Within GGA-PBEsol, mercury replacing aluminum in 2H-AlCuO$_{2}$ (P6$_{3}$/mmc, no. 194) (biaxial ε$_{∥}$ = -1% on (0001), doping level 1/8) (remark: doubtful) is found to have a total spin magnetic moment of the cell of 0.120 μ_B and a max. atomic spin moment m$_{s}$ of 0.021 μ_B.
The (110) face of CoMnB$_{4}$ (Pmm2, no. 25) (7.1 Å thick) was studied in r²SCAN, where its work function φ equals 5.2 eV.
Te$_{7}$Se$_{5}$ (P1, no. 1) was studied in r2SCAN+D3(BJ)-ATM (remark: doubtful: it relaxed to a cell whose proportions differ from the given one's by over 8%), where its harmonic average of the effective mass of holes over crystal directions equals 0.211 mₑ and its mixing energy relative to Te and Se in the P3121 structure equals 5.697 meV/atom.
A sheet of PbSO3 was studied in GGA-PBE, where its electron affinity (EA) equals 2.2 eV.
The (11-20) face of PbGeCSi (P3m1, no. 156) (3.8 Å thick) was studied in MACE-MPA-0 (machine-learned potential), where its surface energy per unit area equals 0.7 J/m².
NbTaAsP (Imm2, no. 44) was studied in GGA-PBE (remark: without LO-TO splitting), where its ω$_{max}$(Γ) equals 372 cm⁻¹.
Within r²SCAN, In3GaSbP3 (R3m) is found to have a compression modulus of 64 GPa.
Within MACE-MPA-0 (machine-learned potential), Cu$_{3}$Ni$_{2}$ (C2/m, no. 12) is found to have an enthalpy of formation of 0.0 eV atom⁻¹.
Tin replacing indium in corundum-type In$_{2}$O$_{3}$ (1 in every 16 substituted) was studied in r²SCAN, where its a equals 5.520 Å, its cell parameter along the c axis equals 14.58 Å, its doped-site bond distance d$_{avg}$, averaged over the 6 nearest neighbours equals 2.110 Å and its relative change in volume per atom equals 0.586 %.
A sheet of rhombohedral Bi2Se3 (R-3m) (2 layers) was studied in HSE06@PBE, where its computed energy band gap equals 0.8 eV. Experimentally, Bi2Se3 (tetradymite-type layered, R-3m) has an optical gap of 0.58 eV (few layers, film, 4 layers, optical absorption).
Within GGA-PBE, the (010) face of AlGa$_{5}$P$_{6}$ (Cm, no. 8) (17.3 Å thick) (remark: doubtful: it includes the strain energy of another functional's geometry) is found to have a surface energy per unit area of 0.7 J/m².
Within r²SCAN, Al$_{2}$Ga$_{3}$AsSb$_{4}$ (Cm, no. 8) is found to have an atomic volume of 28 Å3/atom.
Within SevenNet-0+D3(BJ) (machine-learned potential), phosphorus replacing oxygen in NbLiO$_{2}$ (P6$_{3}$/mmc, no. 194) (1 in every 16 substituted) is found to have a substitution energy of 4.7 eV.
The (001) face of Al$_{2}$NiCo (P2$_{1}$, no. 4) (13.7 Å thick) was studied in r²SCAN, where its density of states N(E) averaged over approximately E$_{F}$ ± 0.2 eV equals 0.645 states/eV per atom.
A neutral S vacancy in ZnIn2S4 (I41/amd) (28-atom cell, from the pure elements) was studied in LAK (remark: doubtful: it includes the strain energy of another functional's geometry), where its formation energy equals 2.9 eV.
A neutral In vacancy in InAlPSb (R3m) (28-atom cell) was studied in LDA, where its max. atomic spin moment m$_{s}$ equals 0.520 μ_B.